First-principles data

r2SCAN+D3(BJ)-ATM run on beta-zinc oxalate, gallium substituting for zinc, site fraction 1/6 finished: substitution energy = 1.18 eV
BEEF-vdW run on Sr2Cs2STe2 (C2/m, no. 12) finished: volume = 49.0 Å³/atom
r2SCAN run on TiNi2Si6 (P-3m1), (10-10) surface, 9.6 Å film finished: mean distance to the nearest neighbour = 2.312 Å, distance between the film's outermost nuclei = 8.495 Å, shortest distance between two atoms = 2.204 Å
r2SCAN+rVV10 run on Ti2CrN3 (C2/m), Bi substituting for Ti (site 2 of 3), 8.33% Bi (remark: doubtful) finished: density of states within about 0.4 eV of the Fermi level = 0.360 states/eV per atom, spin polarisation near the Fermi level = -20.54 %, net spin moment of the cell = 9.436 μB, largest spin moment on one atom = 2.291 μB
rMS-RPBEl run on NiMnSe3 (R-3, no. 148), (10-11) facet, slab thickness = 10.1 Å (remark: doubtful) finished: net magnetic moment = 0.46 μB/atom
r2SCAN+D3(BJ)-ATM run on fergusonite lutetium niobate, phosphorus substituting for oxygen (4-fold site), dopant: P, 3.12% finished: calculated gap between filled and empty levels = 1.137 eV
MS0 run on SnPb2TeO4Br2 (Amm2) finished: mean electron effective mass = 0.33 m_e
HSE06 run on Bi3As5Te6 (Pm, no. 6) finished: calculated band gap = 0.00 eV
r2SCAN run on Zn2Cd3MgS6 (P31m, no. 157) finished: hole mass (harmonic mean over directions) = 0.528 m_e
PBEsol run on Sn2InAlBa4As2 (Pm, no. 6) finished: formation energy = -0.73 eV/atom
TM run on InSb2O4Br (P4/mmm), neutral Br vacancy, 32-atom cell, from the pure elements (remark: doubtful: it includes the strain energy of another functional's geometry) finished: formation energy = 2.81 eV
HSE06 run on ordered Cs0.5Li0.5Cl (P4/nmm, no. 129), bromine substituting for chlorine (6-fold site), site fraction 1/16 (remark: doubtful: it includes the strain energy of another functional's geometry) finished: substitution energy = 0.34 eV
TM run on RhSb, (001) film, about 10 Å thick finished: work function = 4.68 eV
HISS run on AuRuNb6 (Pm-3, no. 200), neutral gold antisite on the ruthenium site, calculated in a cell of 32 atoms finished: density of states within about 0.4 eV of the Fermi level = 0.683 states/eV per atom
evGW@r2SCAN run on scheelite-type CaMoO4 (I41/a), Se substituting for O, 1 in 16 finished: calculated widest gap near the Fermi level = 4.798 eV, calculated gap between filled and empty levels = 4.798 eV; vs expt.: undoped CaMoO4 (I41/a): band gap = 3.87 eV (powder, optical band gap)
r2SCAN run on La6BiAs3Te2 (P-1), neutral Te-on-As antisite (site 2 of 2), 36-atom cell finished: density of states within about 0.4 eV of the Fermi level = 0.398 states/eV per atom
r2SCAN run on InMg5 (R32, no. 155), (10-10) facet, slab thickness = 4.7 Å finished: density of states within about 0.2 eV of the Fermi level = 0.525 states/eV per atom
HSE06 run on Mo5Ta4 (I4/mmm, no. 139), (110) facet, slab thickness = 13.6 Å (remark: doubtful: it includes the strain energy of another functional's geometry) finished: surface energy = 2.93 J/m2
HISS run on Nb2HfC2 (C2/m, no. 12), molybdenum substituting for niobium, site fraction 1/14 finished: density of states within about 0.4 eV of the Fermi level = 0.219 states/eV per atom
HSE06 run on Al2CoRh (Fm-3m, no. 225), neutral rhodium antisite on the cobalt site, calculated in a cell of 32 atoms (remark: doubtful) finished: density of states within about 0.4 eV of the Fermi level = 0.216 states/eV per atom
AM05 run on Co3FeSc4 (I4/mmm, no. 139), gallium substituting for cobalt (site 1 of 2), site fraction 1/12 finished: density of states within about 0.4 eV of the Fermi level = 0.802 states/eV per atom
HSEsol run on Ag2GeS3 (Cc, no. 9), (010) facet, slab thickness = 6.0 Å finished: calculated band gap = 1.98 eV; vs expt.: bulk Ag2GeS3 (Cmc21): band gap = 2.04 eV (powder, UV-vis diffuse reflectance)
MACE-MPA-0 (machine-learned potential) run on K3ReH6 (Fm-3m), Sr substituting for K (6-fold site), 1 in 12 finished: substitution energy = -1.03 eV
HISS run on Rb2TcBr2I4 (C2/m), (001) surface, 12.6 Å film finished: work function = 6.08 eV